Computed values

Compound; Symmetry; Functional; Formation energy from the elements [eV/atom]; measured
cesium tin sulfide (Cs2SnS3); Cmcm, orthorhombic; DFT (r2SCAN); -1.1; -
GeSi14C15; Cm, monoclinic; r²SCAN+rVV10; -0.3; -
AcSCl; F-43m; DFT (r2SCAN); -2.7; -
L10 CoNi; -; DFT (r2SCAN); 0.0; -
Sn(CO3)2 (tin(IV) carbonate); P2_1/c, monoclinic; DFT (r2SCAN); -1.5; -
Ti2Mo7CuGe5C6; P31m, trigonal; DFT (r2SCAN); -0.2; -
sodium magnesium zinc hydride (Na4Mg3ZnH12); P-1, triclinic; DFT (r2SCAN); -0.2; -
alpha-PbO2-type GeO2; Pbcn; hybrid DFT (HSE06); -1.7; GeO2 (hexagonal, P3121): formation enthalpy = -132.2 kcal/mol (298 K)
tantalum gallium tin carbide (Ta4GaSn2C2); P-6m2, hexagonal; DFT (r2SCAN); -0.4; -
In2Zr6P3S6; P6_3/m, hexagonal; DFT (r2SCAN); -1.5; -
RbBaTa2Nb3O9; P4mm; DFT (r2SCAN); -2.7; -
potassium barium strontium telluride (K6Ba2SrTe6); R-3, rhombohedral; r²SCAN+rVV10; -1.5; -
Ti24O47(O2); Amm2, orthorhombic; DFT (r2SCAN); -3.2; -
Ba2MnUO6; I4/m; r²SCAN+U; -3.1; -
Li3BN2; P42/mnm; DFT (r2SCAN); -1.0; formation enthalpy = -534 kJ/mol (give or take 0.029)
strontium beryllium silicide (SrBeSi); P6_3/mmc, hexagonal; r²SCAN+rVV10; -0.3; -
niobium gallium germanide (NbGaGe); Fdd2, orthorhombic; r²SCAN+rVV10; -0.4; -
Ni2MoO6; Pbcn; r²SCAN+U; -1.3; -
intermetallic LaMg4Zn; P-6m2, hexagonal; revTPSS; -0.1; -
barium gold indium sulfide (BaAuInS3); Cmcm, orthorhombic; r²SCAN+rVV10; -1.1; -
ordered Hf0.5Ti0.5Pd; I4/mmm, tetragonal; DFT (r2SCAN); -0.6; -
Y4O5Se; P-3m1; DFT (r2SCAN); -3.6; -
CaTiTeO6; P312, trigonal; DFT (r2SCAN); -2.4; -
Au7In8SbSe16; Pm, monoclinic; HSEsol; -0.4; -
orthorhombic tin monosulfide; Pnma, orthorhombic; r²SCAN+rVV10; -0.5; formation enthalpy = -24 kcal/mol (herzenbergite)
TlTaF8; P-1; r²SCAN+rVV10; -2.9; -
Na2V2As2O; I4/mmm, tetragonal; DFT (r2SCAN); -1.1; -
Sc3Ti2B4C2H2; R-3m, rhombohedral; DFT (r2SCAN); -0.9; -
Rb2Fe2SnSi5O16; P1; r²SCAN+U; -2.6; -
Cs2Ni3Se4; Ibam; DFT (r2SCAN); -0.7; -
BaZr2GeO; P4/nmm, tetragonal; DFT (r2SCAN); -1.5; -
intermetallic MgCo3; Cmcm, orthorhombic; DFT (r2SCAN); 0.2; -